Calculated properties

- Hf2GeSiS2 [#115]: GGA-PBEsol calculated bandgap 0.0 eV
- SrEuTl4 [#187], 1 + 1 superlattice: GGA-PBEsol calculated bandgap 0.0 eV
- ferroelectric lithium metaniobate: GGA-PBE calculated bandgap 3.5 eV [observed: optical gap = 3.7 eV (298 K)]
- Rb2Li2SeS [#11], 2 + 2 superlattice: SCAN calculated bandgap 3.1 eV
- Sc2AlGaN4 [#156], 1 + 1 superlattice: B3PW91 calculated bandgap 4.2 eV
- V3Ni [#223]: GGA-PBE calculated bandgap 0.0 eV [observed: band gap = 0 eV (A15, a metal, no gap)]
- In2GaAlO6 [#146]: GW (G0W0 from PBE) calculated bandgap 3.4 eV
- ordered In0.5Ga0.5S, freestanding sheet, two layers, parallel, S over Ga: HSE06@PBE calculated bandgap 2.2 eV
- Pb2Sn2S2TeSe [Pc], 2 + 2 superlattice: HSE03 (remark: doubtful: the step to a band edge, which was taken from another method's bands, may not hold here) calculated bandgap 0.0 eV
- Y2Te2Se, freestanding sheet, two layers, parallel, Te over Te: PBE+D3(BJ) calculated bandgap 0.7 eV
- LaYO3 [P3m1], 1 + 1 superlattice: GGA-PBE calculated bandgap 4.1 eV
- cubic SrTiO3 [Pm-3m]: GW (G0W0 from PBE) calculated bandgap 3.2 eV [observed: band gap = 3.3 eV (perovskite)]
- Ga2InN3 [P3m1]: HSEsol calculated bandgap 1.5 eV
- Mg2CdZnSe2S2 [Cm], 4 + 4 superlattice: GLLB-SC calculated bandgap 1.6 eV
- Zn4TeSSe2 [#156], 1 + 1 superlattice: PBE+D3 calculated bandgap 0.4 eV
- Cd2MnNiO4 [#156], 1 + 1 superlattice: GGA-PBE (remark: not the ground state) calculated bandgap 0.0 eV